Computed values

Formula, Symmetry, Case, Theory, Remark, Result, expt.
SnTaS2, "P63/mmc, #194", "neutral S-site vacancy, 32-atom cell", DFT-PBE, -, mean radial shift ⟨Δr⟩ of the defect's first neighbours (negative if inward) -0.088 Å; maximum host-atom displacement 0.100 Å, -
In2SbI, "P63mc, #186", -, PBE+D3(BJ), -, mean atomic volume 40.1 Å^3/atom, -
CdZnNi4O8, "I-4, #82", -, DFT-PBE, -, magnetic moment per atom 0.29 μ_B/atom, -
WBa2TeO8, "I-4, #82", -, DFT-PBEsol, doubtful, orientationally averaged effective hole mass (harmonic average) 4.118 m0, -
CuInSSe, Cc, "(010) surface, 4.1 Å film", optB88-vdW, -, electron affinity 4.22 eV, -
CdZn3S3Te, Cm, -, DFT-PBEsol, -, a-axis lattice constant 6.916 Å; unit-cell edge length b 3.994 Å; cell parameter along the c axis 13.35 Å; volumetric mass density 4.867 g/cm3; mean nearest-neighbour distance 2.388 Å; average distance from Te to its 4 nearest neighbors 2.566 Å, -
L12 Pt3Zn, Pm-3m, "(111) surface, 8.9 Å film", DFT-PBEsol, -, mean nearest-neighbour distance 2.701 Å; separation of the film's two opposite outermost atomic planes 6.815 Å; shortest interatomic contact 2.691 Å, -
MoSi4C5, "R3m, #160", -, DFT-PBEsol, -, a-axis lattice constant 3.087 Å; cell parameter along the c axis 39.27 Å, -
Si2N2O (disilicon dinitride oxide), "Cmc21, #36", "neutral H interstitial, 40-atom cell", DFT-PBEsol, doubtful, maximum local spin moment 0.697 μB, -
SnGe3Si4C8, R3m, -, PBEsol+D3, doubtful: it includes the strain energy of another functional's geometry, heat of formation 0.19 eV/atom, -
Bi2S3 (bismuth(III) sulfide), -, nanosheet, PBE0@PBE, -, electron affinity 4.89 eV, -
BiSb3Se4Te2, "Pm, #6", "nanosheet, 1 layer", PBE+D3(BJ), -, calculated minimum direct band gap 1.113 eV, -
NbTaO5, "Pmc21, #26", -, LDA+U, -, mean atomic volume 12.0 Å^3/atom, -
NiPtV (010) surface, "Imm2, #44", 11.0 Å film, PW91, doubtful: it includes the strain energy of another functional's geometry, E_surf 2.67 J/m2, -
AlYSc2Si4O14, "C2, #5", -, MS2, -, heat of formation -3.25 eV/atom, -
alpha-gallium(III) oxide, "R-3c, #167", -, DFT (LDA), -, calculated maximum bandgap in the neighbourhood of the Fermi energy 2.571 eV; calculated ε(lowest unoccupied) − ε(highest occupied) 2.571 eV, "band gap 5.1 eV (α, corundum)"
Cd2AsI, "R3m, #160", "neutral Cd-on-As antisite, 28-atom cell, from the pure elements", DFT-PBE, doubtful: it includes the strain energy of another functional's geometry, ΔEf 1.60 eV, -
TiO2 (titania), "P6222, #180", "(10-11) facet, 3.9 Å film", DFT-PBEsol, -, electron affinity 4.80 eV, "TiO2 (rutile, P42/mnm): electron affinity 3.9 eV (approximate)"
AlAgRbKF6, "F-43m, #216", "neutral F-site vacancy, 40-atom cell", r²SCAN0, -, calculated maximum bandgap in the neighbourhood of the Fermi energy 3.021 eV; calculated ε(lowest unoccupied) − ε(highest occupied) 2.512 eV; total spin moment per cell 1 μB; maximum local spin moment 0.152 μB, -
BN (boron nitride), "P-6m2, #187", "nanosheet, 3 layers", DFT-PBEsol, -, VBM depth below vacuum 5.92 eV, -
BiNbO4 (bismuth niobate), "P2/c, #13", "(010) facet, 5.7 Å film", DFT-PBE, -, electron affinity 4.28 eV, -
AlAu2, -, "(001)-oriented film, about 9 Å thick, with In for the outermost Au", DFT-PBE, doubtful, electronic density of states near the Fermi level (within about 0.2 eV) 0.417 states/eV per atom, -
TeSe (100) surface, "C2, #5", 16.5 Å film, DFT-PBEsol, -, electron affinity 4.81 eV, -
GaAsP2Se6, "R3, #146", "nanosheet, 4 layers", rVV10, doubtful, electron affinity 4.56 eV, -
Be2CaGe2, "P4/nmm, #129", -, PBE+D3, doubtful: it includes the strain energy of another functional's geometry, heat of formation -0.28 eV/atom, -
AuAlTe2, R3m, "(11-20) surface, 4.5 Å film", DFT-PBEsol, doubtful, mean nearest-neighbour distance 2.603 Å; shortest interatomic contact 2.593 Å, -
zinc-blende GaAs, F-43m, "(110) surface, 22.4 Å film", DFT-PBE, -, VBM depth below vacuum 4.90 eV, ionisation energy 5.56 eV ((110) face)
Mn2HfTa3Sb2, "Pm, #6", -, DFT-PBE, -, electronic density of states near the Fermi level (within about 0.4 eV) 0.688 states/eV per atom; spin polarization ratio near the Fermi energy 4.38 %; maximum local spin moment 1.960 μB; enthalpy of mixing ΔH_mix from the Pmm2 end members Ta3Mn3Sb2 and Ta3Hf3Sb2 -46.04 meV/atom, -
C54-titanium disilicide (100) surface, -, 4.8 Å film, DFT (LDA), -, E_surf 2.34 J/m2, -
In5As4Sb, I-4m2, "Sn substituting for In (site 1 of 3), 20% Sn", DFT-PBEsol, "doubtful: the k-mesh, or the interpolation on it, may be too coarse", "doped-site bond distance d_avg, averaged over the 4 nearest neighbours 2.664 Å", -
Al4Sr (100) surface, "I4/mmm, #139", 8.8 Å film, DFT-r2SCAN, -, vacuum work function 3.75 eV, "Al4Sr (body-centred tetragonal, I4/mmm): work function 3.05 eV (film, (001) face, UPS secondary electron cutoff)"
Ge3Si3N8, R3, "neutral Ge vacancy, 28-atom cell", DFT-PBE, -, mean radial shift ⟨Δr⟩ of the defect's first neighbours (negative if inward) 0.022 Å; maximum host-atom displacement 0.146 Å, -